According to WC, trigonal Ta3CrW2C3 (space group P3m1) (lattice fixed to that of Ta3NbW2C3) has a density of states within about 0.2 eV of the Fermi level of 0.435 states/eV per atom.
At the r2SCAN+rVV10 level, tetragonal Ti2Fe2Rh2GaAl (space group P-4m2) ([100], [001] shear strain component = +4.5%) shows an energy relative to the unstrained cell of 11.09 meV/atom and a shear stress of 6.088 GPa.
According to MACE-MPA-0 (machine-learned potential), cubic HfZr3Co4Pt4In4 (space group P-43m) (remark: without LO-TO splitting) has a highest zone-center phonon of 187 cm-1.
According to HSE06+D3, C11H7N (space group P21) (at 1.5 GPa) has a longest distance from N to its first shell of neighbours of 1.157 Å and a change in volume of -10.39 %.
According to HSE06+D3, trigonal SnPt4S3Se7 (space group P3m1) has a volume of 21 Å³/atom.
According to PBEsol+SOC, Fe2Ni (space group P-3m1) has a density of states within about 0.2 eV of the Fermi level of 1.300 states/eV per atom, a largest spin moment on one atom of 2.663 μB and a largest orbital moment on one atom, in size of 0.058 μB.
At the PET-MAD-S 1.6 (machine-learned potential) level, trigonal MgCd3SeTe3 (space group P3m1) shows an elastic constant C44 of 9.20 GPa, a Poisson's ratio (Hill average) of 0.368, a longitudinal speed of sound in a polycrystal of 3.230 km/s, a transverse speed of sound in a polycrystal of 1.476 km/s and an elastic Debye temperature of 154.0 K.
According to GGA-PBEsol, tetragonal Ba2P2O5 (space group P4/mmm) has a formation energy of -1.9 eV/atom.
According to r²SCAN, hexagonal ZnS (space group P6_3mc) (pressure: 7.5 GPa) has a lattice constant a of 3.709 Å, a lattice constant c of 48.49 Å, a density of 4.481 g/cm³, a mean distance to the nearest neighbour of 2.271 Å, a shortest distance from Zn to its first shell of neighbours of 2.269 Å and a longest distance from Zn to its first shell of neighbours of 2.277 Å. Experiment gives ZnS (16-layer polytype, P63mc) at ambient pressure a = 3.82, c = 50.08 Å (diffraction). Experiment gives ZnS (wurtzite, P63mc) at ambient pressure a density of 4.102 g/cm³.
At the GGA-PBEsol level, AlGa3P2As2 (space group Cm) (at 3 GPa) shows a computed smallest direct gap of 1.404 eV.
According to HSE06, hexagonal Pd5AuGe3 (space group P6_3/mcm) (pressure: 2.5 GPa) has a computed band gap of 0.0 eV.
At the r2SCAN+D3(BJ) level, rock-salt SrO (space group Fm-3m) shows a density of 5.042 g/cm³, a mean distance to the nearest neighbour of 2.575 Å, a lattice constant a of 5.149 Å and a mean distance from the Sr site to its 4 nearest neighbours of 2.575 Å. As measured, it has a density of 5.1 g/cm³ (cubic, 298 K) and a = 5.16 Å (powder, X-ray diffraction).